When MoRu₃ in P6₃/mmc, no. 194 is calculated with r2SCAN meta-GGA, the volume is 14.0 Å³ per atom.
We ran r2SCAN meta-GGA on post-aragonite strontium carbonate in Pmmn, no. 59 and found that its volume is 11.6 Å³ per atom. As measured, SrCO3 (Pnma) has a volume of 12.76 Å³/atom (diffraction).